DFT results

With DFT (r2SCAN), we obtain for K2MgS3SeZr (Pm, no. 6) a Debye characteristic temperature from elastic data of 347.8 K.
Calculations on As4CaMg5 (P-3m1, no. 164) with DFT-PBEsol yield a Debye characteristic temperature from elastic data of 350.8 K.
Calculations on Hg2S3SeZn2 (Pm, no. 6) with Stillinger-Weber (force field) yield a Debye characteristic temperature from elastic data of 229.7 K.
Calculations on Ag3Cu (P-6m2, no. 187) with DFT-PBEsol yield a Debye characteristic temperature from elastic data of 257.1 K.
Calculations on Au2CaIn3Y2Zn (Imm2, no. 44) with PET-MAD-S 1.6 (machine-learned potential) yield a Debye characteristic temperature from elastic data of 211.1 K.
With DFT-PBEsol, we obtain for Ag3Br2Cl2 (P-1, no. 2) a Debye characteristic temperature from elastic data of 156.8 K.
Calculations on AuGa6Ru5 (Immm, no. 71) with DFT-PBEsol yield a Debye characteristic temperature from elastic data of 398.4 K.
With optPBE-vdW, we obtain for C2ClFLa2N4 (Pm, no. 6) a Debye characteristic temperature from elastic data of 358.9 K.
As measured, RuSiTa (orthorhombic TiFeSi type, Ima2) has a Debye temperature of 296 K (ceramic, calorimetric, low-temperature specific heat). With DFT-PBEsol, we obtain for RuSiTa (P2_1/m, no. 11) a Debye characteristic temperature from elastic data of 398.6 K.
Calculations on CaGePt (P2_1/c, no. 14) with DFT-PBEsol yield a Debye characteristic temperature from elastic data of 230.9 K.
With DFT (r2SCAN), we obtain for Ca2C3 (Pnnm) a Debye characteristic temperature from elastic data of 307.9 K.
With DFT-PBEsol, we obtain for Au5Sc (C2/m, no. 12) a Debye characteristic temperature from elastic data of 176.5 K.